DFT results

WC predicts that Co₃NiSi₄ (R3, No. 146) (+3% biaxial (0001) strain at constant perpendicular cell length) has a theoretical energy gap of 0.00 eV.
Measurements on GaTe0.5Se0.5 (alloy, monoclinic, C2/m) find a band gap of 1.8 eV (nanostructure, photoluminescence). HSE06 predicts that ordered GaTe₀.₅Se₀.₅ (P6̄m2, No. 187) has a theoretical energy gap of 0.87 eV.
PBEsol gives InGa₂N₃ (P3m1, No. 156) (uniaxial [11̄00] strain of +1.2%) a theoretical energy gap of 0.39 eV.
LDA gives In2GaAlO6 (Cm) (-1% biaxial strain in the (001) plane) a theoretical energy gap of 1.37 eV.
As measured, unstrained ZrO2 (tetragonal, P42/nmc) has a band gap of 5.8 eV. revPBE gives t-zirconium oxide ((110) biaxial strain, ε = -2.4%) a theoretical energy gap of 3.93 eV.
HSE06@PBE gives InGaAlSb₃ (Imm2, No. 44) a theoretical energy gap of 0.84 eV.
PBEsol gives ScCdGe (P63mc) a theoretical energy gap of 0.00 eV.
PBE predicts that Cs₂LuAgI₆ (Fm3̄m, No. 225) has a theoretical energy gap of 2.10 eV.
PBEsol0 predicts that antiperovskite Ca₃PbO (uniaxial [110] strain of -1%) has a theoretical energy gap of 0.34 eV.
HSE06@PBE predicts that ordered MoSe₀.₇₅S₁.₂₅ (Cm, No. 8) has a theoretical energy gap of 1.29 eV.
HSE06 predicts that AgAlSeS (I2₁2₁2₁, No. 24) ((001) biaxial strain, ε = -1%) has a theoretical energy gap of 2.72 eV.
Experiment gives BeO (P63mc) a band gap of 10.63 eV (wurtzite, 77 K, direct). GW (G0W0@PBE) predicts that wurtzite BeO (P63mc) has a theoretical energy gap of 10.15 eV.